First-principles data

Calculations on the (11-20) surface of Ba2PdAu6Si (R-3m) (9.9 Å film) with r2SCAN+SOC yield a work function of 4.0 eV. Calculations on Sr3Al3Si2NbO14 (P321) with MS-B86bl yield a cell volume per atom of 13 Å3/atom. Calculations on BiSb3Te6 (010) (P21/m) (6.4 Å film) with DFT (PBEsol) (remark: doubtful: the gap is so narrow that the bands may be crossed or inverted) yield a calculated E_gap of 0.1 eV. Experiment gives bulk BiSb3Te6 (alloy, R-3m) a band gap of 0.17 eV (FTIR absorption edge). With r2SCAN meta-GGA, we obtain for Cr_V in CaV2O6 (C2/m) (16.7% Cr) a calculated widest band gap in the vicinity of the Fermi level of 1.357 eV and a calculated HOMO-LUMO energy gap ΔEHL of 1.293 eV.